First-principles data

| compound | symmetry | case | experiment | theory | remark | result |
|---|---|---|---|---|---|---|
| Pd | - | slab cut parallel to the (001) plane, ca. 10 Å thick, outermost palladium exchanged for cobalt | - | DFT (LDA) | - | calculated electronic band gap 0.00 eV |
| Mg3MnTe4 | P-4m2 | - | - | DFT (PBEsol) | - | largest single-site spin moment (m$_{max}$) 4.493 μ_B |
| matlockite-type SrFBr(100) slab | - | slab thickness = 4.2 Å | - | PBE0@PBE | - | calculated electronic band gap 6.64 eV |
| Zr$_{2}$Ga(101) slab | I4/mcm | slab thickness = 10.5 Å | - | DFT (PBE) | - | DOS near E$_{F}$ (about ±0.2 eV) 1.020 states/eV per atom |
| Ag2CO3 | P21/m | (001) surface, 15.0 Å film | - | DFT (PBE) | - | electron affinity (EA) 5.30 eV |
| Hf$_{2}$ZrN$_{2}$ | P2/m | - | - | LAK | doubtful: it includes the strain energy of another functional's geometry | formation energy per atom -1.53 eV per atom |
| alpha-WP$_{2}$(110) slab | - | slab thickness = 8.7 Å | - | DFT (PBE) | doubtful: it includes the strain energy of another functional's geometry | surface formation energy 1.33 J m-2 |
| TiSnS$_{2}$Se$_{2}$ | P2/m | 2D slab, 2-layer | - | DFT (LDA) | - | DOS near E$_{F}$ (about ±0.2 eV) 0.192 states/eV per atom |
| Pt3Pd2 | C2/m | (100) surface, 4.0 Å film | - | EAM (force field) | - | surface formation energy 2.19 J m-2 |
| NaLi$_{2}$TlTe$_{3}$ | P4/mmm | - | - | DFT (r2SCAN) | - | formation energy per atom -0.62 eV per atom |
| In$_{5}$AlP$_{6}$ | Pmm2 | - | - | DFT (PBEsol) | - | bulk modulus B$_{0}$ 70 GPa |
| Al | Fm-3m | - | shear modulus = 26 GPa (bulk), Young's modulus = 69 GPa (bulk), C11 = 108.2 GPa (single crystal, 293 K, isothermal), C12 = 62.2 GPa (single crystal, 293 K, isothermal), C44 = 29 GPa (face-centred cubic, literature experiment), Poisson's ratio = 0.33 (>99.5% pure) | EAM (force field) | - | polycrystalline shear modulus in the Voigt-Reuss-Hill approximation 25.65 GPa; E$_{VRH}$ 69.06 GPa; elastic stiffness constant C$_{11}$ 104.6 GPa; elastic stiffness constant C$_{12}$ 59.97 GPa; elastic stiffness constant C$_{44}$ 28.15 GPa; Poisson's ratio (Voigt–Reuss–Hill average) 0.346 |
| InGaAl2N4 | P-42m | Hg substituting for Al, 1 in 8 | - | DFT (PBEsol) | doubtful: the moment doesn't fit the electron count, so bands are partly filled on this k-mesh | net μ$_{spin}$ per cell 0.777 μ_B; largest single-site spin moment (m$_{max}$) 0.086 μ_B |
| ordered Zr$_{0.5}$Ti$_{0.5}$C(11$\bar{2}$0) slab | R$\bar{3}$m | slab thickness = 8.0 Å | - | DFT (PBEsol) | - | mean nearest-neighbour distance 2.141 angstrom; separation of the film's two opposite outermost atomic planes 6.298 angstrom; minimum interatomic distance 2.039 angstrom |
| ordered Li$_{2}$MgSi$_{0.5}$Sn$_{0.5}$ | Cmm2 | neutral Mg on the Li site (MgLi) (site 1 of 5), 32-atom simulation cell | - | DFT (PBEsol) | doubtful | net μ$_{spin}$ per cell 0.391 μ_B; largest single-site spin moment (m$_{max}$) 0.006 μ_B |
| SnSiO4 | Pmmm | - | - | PBEsol+D3(BJ) | - | volume 10.2 A^3/atom |
| In2GaAl2P5 | R3m | (11-20) surface, 4.0 Å film | - | DFT (PBE) | - | electron affinity (EA) 3.66 eV |
| CeZnSbO(100) slab | P4/nmm | slab thickness = 6.1 Å | - | DFT (PBEsol) | doubtful | DOS near E$_{F}$ (about ±0.2 eV) 1.598 states/eV per atom |
| GeSiN$_{2}$O | Cm | In incorporated on the Si sublattice (InSi), 1 in every 6 substituted | - | DFT (PBE) | - | lattice parameter a 5.762 angstrom; cell length b 9.382 angstrom; unit cell dimension c 5.119 angstrom; ⟨d⟩ from the doped site to its 4 NNs 2.069 angstrom; ΔV$_{atom}$/V$_{atom}$ 5.676 % |
| PtSSe | - | P incorporated on the S sublattice (PS) in a sheet, 1 in every 12 substituted | - | DFT (PBE) | doubtful | workfunction 5.54 eV |
| PbS | P63mc | (11-20) surface, 8.2 Å film | - | revPBE | - | surface formation energy 0.27 J m-2 |
| In2CO | P-6m2 | - | - | revPBE+D3(BJ) | - | DOS near E$_{F}$ (about ±0.4 eV) 0.092 states/eV per atom |
| BaHfCCl | R3m | (11-20) surface, 7.1 Å film | - | DFT (PBE) | - | electron affinity (EA) 1.79 eV |
| FeCoNi | - | (010) film, about 9 Å thick (on the ordered crystal's own axes), with Ru for the outermost Fe | - | DFT (PBEsol) | - | workfunction 5.05 eV |
| Pd$_{5}$Al$_{3}$ | Pbam | neutral Al on the Pd site (AlPd) (next to 6 Al and 7 Pd), 32-atom supercell, Al-rich conditions | - | DFT (PBEsol) | - | formation energy E$_{f}$ -0.33 eV |
| ordered Ga$_{0.4}$Al$_{0.6}$As$_{0.2}$Sb$_{0.8}$ | R3m | - | - | PBEsol+D3 | - | m$_{h}$* (harmonic average over directions) 0.114 m0 |
| HfZrSnSe$_{6}$ | - | neutral Hf on the Zr site (HfZr) in a sheet, 36-atom simulation cell | - | HSE06@PBE | - | electron affinity (EA) 5.27 eV |
| delta′-NbN | P6$_{3}$/mmc | O incorporated on the N sublattice (ON), 1 in every 18 substituted | - | DFT (PBEsol) | - | lattice parameter a 2.956 angstrom; unit cell dimension c 5.523 angstrom; ⟨d⟩ from the doped site to its 6 NNs 2.229 angstrom; ΔV$_{atom}$/V$_{atom}$ 0.238 % |
| ordered CuBr$_{0.75}$Cl$_{0.25}$ | P$\bar{4}$3m | - | - | PET-OMAD-S+D3(BJ) (machine-learned potential) | - | bulk modulus B$_{0}$ 63 GPa |
| Nb$_{7}$W | Im$\bar{3}$m | - | - | DFT (PBEsol) | doubtful | alloy formation energy referenced to the Im$\bar{3}$m phases of niobium and tungsten -5.876 meV atom⁻¹ |
| PdTa$_{2}$S$_{4}$Se$_{2}$ | C2/m | - | - | PBE+D3(BJ) | - | volume 19.5 A^3/atom |
| GeSi$_{2}$O$_{6}$ | C2 | neutral Si monovacancy (VSi), 36-atom simulation cell | - | DFT (PBEsol) | - | net μ$_{spin}$ per cell 4 μ_B; largest single-site spin moment (m$_{max}$) 0.977 μ_B |